{"compound": "2H-WSe2", "space_group": "P63/mmc", "system": "-1% biaxial strain in the (0001) plane", "method": "PBE+D3(BJ)", "volume per atom [Å^3/atom]": 19.5, "measured": "unstrained WSe2 (P63/mmc): volume = 20.26 Å³/atom (diffraction)"}
{"compound": "AsBiGePb", "space_group": "R3m, no. 160", "method": "rev-vdW-DF2", "volume per atom [Å^3/atom]": 29.0}
{"compound": "Ti3AlB", "space_group": "Pm-3m", "system": "-3.6% uniaxial strain along [110], other dimensions held", "method": "revPBE", "D(E) averaged from about 0.2 eV below to about 0.2 eV above E_F [states/eV per atom]": 0.592}
{"compound": "CSb4Zr4", "space_group": "I4/mmm, no. 139", "system": "same cell size and shape as Zr4CAs4", "method": "PBEsol", "average nearest-neighbor distance [angstrom]": 2.484, "average first-shell bond length around the Sb site [angstrom]": 2.704}
{"compound": "CaHfO6Sc2", "space_group": "R3, no. 146", "method": "PBEsol", "harmonic average of the effective mass of holes over crystal directions [m₀]": 2.159}
{"compound": "Ni4Si3Ge", "space_group": "Pm", "method": "GFN1-xTB (tight binding)", "remark": "doubtful: it relaxed to a cell whose proportions differ from the given one's by over 8%", "G_VRH [GPa]": 24.05, "E_Hill [GPa]": 66.30, "ν (Hill average)": 0.379, "longitudinal sound speed in the polycrystalline material [km/s]": 4.572, "polycrystalline transverse sound velocity [km/s]": 2.022, "θ_D^el [K]": 283.1}
{"compound": "Cl5Li2Lu", "space_group": "I4/m, no. 87", "method": "SevenNet-l3i5 (machine-learned potential)", "B_0 [GPa]": 20}
{"compound": "CN2NbTa2", "space_group": "Pm, no. 6", "method": "LAK", "D(E) averaged from about 0.2 eV below to about 0.2 eV above E_F [states/eV per atom]": 0.209}
{"compound": "BaC2", "space_group": "I4/mmm", "system": "on the lattice of CaC2", "method": "r2SCAN", "average nearest-neighbor distance [angstrom]": 1.682, "average distance from the Ba site to its 10 nearest neighbors [angstrom]": 2.763}
{"compound": "HfZr2VO8", "space_group": "Amm2", "method": "r2SCAN+rVV10", "remark": "doubtful: the average over energy may be far from the value at the Fermi level itself, and can even change the other way", "D(E) averaged from about 0.4 eV below to about 0.4 eV above E_F [states/eV per atom]": 0.118}
{"compound": "InGa7S8", "space_group": "P3m1", "method": "LDA", "remark": "doubtful: it includes the strain energy of another functional's geometry", "formation energy [eV/atom]": -0.72}
{"compound": "Cd3P2", "space_group": "Pn-3m, no. 224", "method": "PBEsol", "remark": "doubtful", "D(E) averaged from about 0.2 eV below to about 0.2 eV above E_F [states/eV per atom]": 0.112}
{"compound": "F2Fe2OS2Sr2", "space_group": "I4/mmm, no. 139", "system": "+2% uniaxial strain parallel to [100]", "method": "PBE", "lattice constant c [angstrom]": 18.15, "density ρ [g/cm^3]": 4.506, "average nearest-neighbor distance [angstrom]": 2.353, "shortest F nearest-neighbour distance [angstrom]": 2.479, "maximum first-shell F–neighbour separation r_max [angstrom]": 2.510, "mean transverse normal strain [%]": -0.683, "measured": "unstrained F2Fe2OS2Sr2 (tetragonal layered oxychalcogenide, I4/mmm): a = 4.036, c = 17.991 Å (300 K, neutron powder diffraction)"}
{"compound": "CoSe", "space_group": "Cmcm, no. 63", "system": "+2% biaxial (001) strain at constant perpendicular cell length", "method": "PBE", "D(E) averaged from about 0.4 eV below to about 0.4 eV above E_F [states/eV per atom]": 0.947, "maximum atom-resolved spin moment [Bohr magnetons]": 1.023, "E(ε) − E(0) [meV atom⁻¹]": 6.616, "average in-plane normal stress (+ tensile, − compressive) [GPa]": 3.882}
{"compound": "Ga3O6Sc", "space_group": "R3, no. 146", "method": "PBE", "lattice parameter a [angstrom]": 5.132, "lattice constant c [angstrom]": 13.83, "density ρ [g/cm^3]": 5.529, "average nearest-neighbor distance [angstrom]": 1.963, "shortest Ga nearest-neighbour distance [angstrom]": 1.943, "maximum first-shell Ga–neighbour separation r_max [angstrom]": 2.145}
{"compound": "cubic perovskite BaFeO3", "system": "ferromagnetic (110) sheets with alternating magnetization", "method": "PBE", "volume per atom [Å^3/atom]": 12.6, "measured": "BaFeO3 (R3m): volume = 13.08 Å³/atom (293 K, diffraction)"}